Simulation summary

[HISS+SOC] Rb2Hg3Sn2S8 (space group P-1): mean atomic volume = 30 Å³/atom
[PBEsol] KLiCu2Br4 (space group I222): mean atomic volume = 27 Å³/atom
[r2SCAN] Zn3TeS2 (space group Cmc21): mean atomic volume = 22 Å³/atom
[r²SCAN+rVV10] orthorhombic TlBr: mean atomic volume = 33 Å³/atom [expt.: TlBr (Pm-3m): volume = 31.52 Å³/atom (diffraction)]
[rev-vdW-DF2] B3P2N (space group Cmcm): mean atomic volume = 13 Å³/atom
[PBEsol] SrCa2Zn2Ga2 (space group R-3m): mean atomic volume = 25 Å³/atom
[PBEsol] CrCoGe (space group Cmcm): mean atomic volume = 12 Å³/atom [expt.: CrCoGe (P63/mmc): volume = 12.43 Å³/atom (300 K, diffraction)]
[HSE06] HgAl2Ga2Sb4Te (space group Pm): mean atomic volume = 30 Å³/atom
[PBEsol] NdScGe (space group I4/mmm): mean atomic volume = 24 Å³/atom
[r²SCAN+SOC] MgY2Cu2 (space group P4/mbm): mean atomic volume = 22 Å³/atom [expt.: volume = 21.76 Å³/atom (diffraction)]
[PET-OMAD-S (machine-learned potential)] Cd4LaZn (space group Pmma): mean atomic volume = 22 Å³/atom
[r2SCAN] Mn4GaAl (space group Cmmm): mean atomic volume = 11 Å³/atom